compound	space group	system	functional	remark	result	lab value
trigonal In5GaSbAs5	P3m1	-	MACE-MPA-0 (machine-learned potential)	-	elastic constant C44 18.12 GPa; Poisson's ratio (Voigt–Reuss–Hill average) 0.318; Vickers hardness (empirical model) 3.177 GPa; aggregate compressional wave velocity VP 3.852 km/s; polycrystalline transverse sound velocity 1.991 km/s; Debye temperature (elastic) 214.2 K	-
Sr2TiNbO6	P4/mmm	+1.5% uniaxial strain along [100]	SevenNet-0 (machine-learned potential)	-	strain energy 2.150 meV per atom; stress along the uniaxial loading direction (positive for tension) 3.472 GPa	-
Hf2AgCd	P4mm	+1.5% biaxial strain in the (001) plane	PET-OMAD-S (machine-learned potential)	-	strain energy 2.420 meV per atom; avg. in-plane stress (+ = tension) 1.200 GPa	-
monoclinic Fe3Co2Ni2	Cm	-	EAM (force field)	-	mean atomic volume 11 Å3/atom	-
rhombohedral Ga3AlP2As2	R3m	-	DFT (PBE)	-	mean atomic volume 22 Å3/atom	-
YMn3Hf3Ge6	P6mm	-	r2SCAN meta-GGA	doubtful: it relaxed to a cell whose proportions differ from the given one's by over 8%	enthalpy of formation -0.3 eV/atom	-
cubic strontium stannate	Pm-3m	-1% uniaxial strain along [001]	DFT (PBE)	-	volumetric mass density 6.109 g/cm³; average nearest-neighbor distance 2.218 Å; minimum first-shell distance around Sn 2.035 Å; longest Sn bond length in the first coordination shell 2.060 Å; average transverse strain 0.219 %	unstrained SrSnO3 (perovskite, Pnma): density = 6.434 g/cm³ (from unit-cell volume)
Zn4Se3Te	P3m1	-	DFT (PBE)	-	calculated minimum direct energy gap 0.466 eV	-
rhombohedral Ru2CoNiAl4	R-3m	-	PET-OMat-S (machine-learned potential)	without LO-TO splitting	highest Γ-point phonon frequency 341 cm^-1	-
orthorhombic zirconium orthosilicate	Cmmm	at 6 GPa	HSE06@PBE	-	calculated minimum direct energy gap 3.386 eV	-
trigonal WMoAl10	P312	+2% biaxial strain in the (0001) plane, other dimensions held	DFT (PBE)	-	density of states within about 0.4 eV of the Fermi energy 0.204 states/eV per atom	-
Hg4SeSTe2	P4/mmm	on the lattice of Pb4SeSTe2	r2SCAN meta-GGA	-	average nearest-neighbor distance 3.164 Å; mean bond length between the Hg site and its 6 nearest neighbours 3.166 Å	-
tetragonal FeCo2Cu	P4/mmm	-	DFT (PBE)	-	density of states within about 0.2 eV of the Fermi energy 0.691 states/eV per atom; ⟨vF⟩ 3.528 10⁵ m/s; spin polarization near the Fermi level -50.21 %; maximum atom-resolved spin moment 2.682 Bohr magnetons	-
trigonal HfMo2N3	P-3m1	-	DFT (PBE)	-	enthalpy of formation -0.7 eV/atom	-
cubic PZO	Pm-3m	-	rVV10	-	Poisson's ratio (Voigt–Reuss–Hill average) 0.286; aggregate compressional wave velocity VP 5.817 km/s; polycrystalline transverse sound velocity 3.182 km/s; Debye temperature (elastic) 430.5 K	-
high quartz (silicon dioxide)	-	-1.5% biaxial strain in the (10-10) plane	DFT (PBEsol)	-	mean atomic volume 14 Å3/atom	unstrained SiO2 (P6222): volume = 13.23 Å³/atom (diffraction)
natrite (soda ash)	-	-	PET-OMat-S+D3(BJ) (machine-learned potential)	-	mean atomic volume 11 Å3/atom	volume = 11.39 Å³/atom (110 K, diffraction)
hexagonal palladium silicide	P-62m	at 5 GPa	PET-MAD-S 1.6 (machine-learned potential)	-	mean atomic volume 14 Å3/atom	Pd2Si (P-62m) at ambient pressure: volume = 13.94 Å³/atom (diffraction)
orthorhombic HfMoS5	Pmn2_1	-	DFT (PBEsol)	-	density of states within about 0.4 eV of the Fermi energy 0.434 states/eV per atom	-
Ca2ZnO2Cl2	I4/mmm	at 5 GPa	DFT (PBEsol)	-	directionally averaged hole effective mass (harmonic mean) 0.691 mₑ	-
NaNbO3	Pm-3m	-	DFT (PBE)	doubtful	directionally averaged hole effective mass (harmonic mean) 1.651 mₑ	-
vanadium(III) chloride	-	2D slab	DFT (PBE)	-	work function 5.7 eV	-
GeZr3O8	P-4m2	-	DFT (PBE)	-	conduction-band effective mass 0.37 mₑ	-
tetragonal Zr2Ni	I4/mcm	at 6 GPa	PET-OMAD-S (machine-learned potential)	without LO-TO splitting	highest Γ-point phonon frequency 258 cm^-1	-
rhombohedral ScGaZnO4	R3m	on the lattice of InGaZnO4	DFT (PBEsol)	-	average nearest-neighbor distance 1.990 Å; mean bond length between the Sc site and its 6 nearest neighbours 2.162 Å	-
monoclinic In4GaAlSb6	Cm	-	DFT (PBEsol)	-	volumetric mass density 5.449 g/cm³; average nearest-neighbor distance 2.746 Å; unit-cell edge length a 19.68 Å; lattice parameter b 4.524 Å; lattice parameter c 9.048 Å; β (conventional cell) 103.3 °	-
rhombohedral RuCo3	R-3m	-2% biaxial strain in the (0001) plane	DFT (PBEsol)	-	magnetization M 1.0 μB per atom	-
tetragonal chromium mononitride	I4/mmm	on the lattice of MoN	DFT (PBE)	doubtful	density of states within about 0.2 eV of the Fermi energy 0.768 states/eV per atom; ⟨vF⟩ 3.391 10⁵ m/s	-
monoclinic BiSbSeTe2	Cm	-	rev-vdW-DF2	-	enthalpy of formation -0.2 eV/atom	-
rhombohedral In2TeSe	R3m	-	DFT-LDA	doubtful: it includes the strain energy of another functional's geometry	enthalpy of formation -0.3 eV/atom	-
monoclinic Al5In3P2N2Sb4	Cm	-	DFT (PBE)	-	mean atomic volume 24 Å3/atom	-
monoclinic NbTi3O8	P2/m	-	DFT (PBEsol)	doubtful	density of states within about 0.4 eV of the Fermi energy 0.314 states/eV per atom	-